compound, space group, case, lab value, theory, result
TaSTe, "P-6m2, No. 187", -, -, rVV10, volume 24 Å³/atom
GaAl₂P₃, "P3m1, No. 156", (0001)-plane biaxial strain: -1.6%, -, DFT (LDA), volume 19 Å³/atom
xenotime-type scandium phosphate, -, -, volume = 10.50 Å³/atom (diffraction), PET-OMat-S (machine-learned potential), volume 11 Å³/atom
HfZrO4, P21, -0.8% biaxial strain in the (100) plane, -, DFT-PBE, calculated band gap 3.7 eV
InBSb2, P3m1, -, -, PET-OMat-S (machine-learned potential), elastic constant C44 18.75 GPa
AgInBi₂, "Immm, No. 71", (001)-plane biaxial strain: +1%, -, PET-OMAD-S (machine-learned potential), volume 27 Å³/atom
In₃Al₃N₅P, "P3m1, No. 156", (0001)-plane biaxial strain: +0.8%, -, DFT-PBEsol, calculated band gap 0.0 eV
In3GaO6, R3, -1.6% biaxial strain in the (0001) plane, -, MACE-MPA-0 (machine-learned potential), volume 12 Å³/atom